[PBE+D3] wurtzite LiBr: cell volume per atom = 24.2 A^3/atom [measured: LiBr (Fm-3m): volume 20.81 Å³/atom (diffraction)]
[PBEsol] B₇N₆P (space group I4̄m2), +1.5% (001) biaxial strain: strain energy = 5.041 meV per atom, mean biaxial stress (tension positive) = 9.059 GPa
[PBEsol] MgHf₂O₅ (space group Cmcm): d_max from O to its first coordination shell = 2.263 angstrom
[PBE+D3(BJ)] ordered AlTe₀.₂₅Se₀.₅S₀.₂₅ (space group P3m1): effective mass of electrons = 0.45 m₀
[PBE] Ge₃C (space group P4̄m2): lowest zone-center optical phonon frequency (negative if imaginary) = 99.67 cm^-1
[Tersoff (force field)] 14H-SiC (space group P3m1), +0.8% (0001) biaxial strain: strain energy = 2.409 meV per atom, mean biaxial stress (tension positive) = 4.702 GPa
[MACE-MPA-0 (machine-learned potential)] LaAlO3 (space group P3m1): cell volume per atom = 13.8 A^3/atom [measured: LaAlO3 (Pm-3m): volume 11.08 Å³/atom (diffraction)]
[MS2] cubic GeSe: cell volume per atom = 21.6 A^3/atom [measured: GeSe (Pnma): volume 22.57 Å³/atom (diffraction)]
[r2SCAN+D3(BJ)] TiPtSSe₃ (space group P3m1) (remark: doubtful): density of states within about 0.2 eV of the Fermi energy = 0.187 states/eV per atom
[SevenNet-l3i5+D3(BJ) (machine-learned potential)] ZrTi₂Si₃O₁₂ (space group P1): cell volume per atom = 15.9 A^3/atom
[SevenNet-l3i5 (machine-learned potential)] CoNiCuAl (space group I4̄m2): cell volume per atom = 11.6 A^3/atom
[PBEsol] FeCo₂MnNi₄ (space group P4̄m2): density of states within about 0.2 eV of the Fermi energy = 1.026 states/eV per atom, spin polarisation in the vicinity of the Fermi level = -9.76 %, maximum site-projected spin moment = 2.882 Bohr magnetons
[rev-vdW-DF2] Sc₂Ge₂Te₅ (space group P3̄m1), -2.4% [0001] uniaxial strain: a-axis length = 4.192 angstrom, cell parameter along the c axis = 16.65 angstrom, volumetric mass density = 5.721 g/cm³, average nearest-neighbour interatomic distance = 2.911 angstrom, minimum first-shell distance around Te = 2.841 angstrom, d_max from Te to its first coordination shell = 3.055 angstrom
[PBE] FeNi (space group Pm3̄m): volumetric mass density = 8.206 g/cm³, average nearest-neighbour interatomic distance = 2.469 angstrom, a-axis length = 2.851 angstrom, mean bond length between the Ni site and its 8 nearest neighbours = 2.469 angstrom [measured: FeNi (tetrataenite, P4/mmm): density 8.275 g/cm³ (calculated from cell)]
[PBE] ordered In₀.₂₅Ga₀.₅Al₀.₂₅Sb (space group R3m), +1% (112̄0) biaxial strain: strain energy = 1.601 meV per atom, mean biaxial stress (tension positive) = 0.851 GPa
[PBEsol] Cd2Zn3SeTe4 (space group R3m), -0.8% uniaxial strain along [1-100]: a-axis length = 4.327 angstrom, cell parameter along the c axis = 53.58 angstrom, volumetric mass density = 5.761 g/cm³, average nearest-neighbour interatomic distance = 2.629 angstrom, minimum first-shell distance around Zn = 2.621 angstrom, d_max from Zn to its first coordination shell = 2.647 angstrom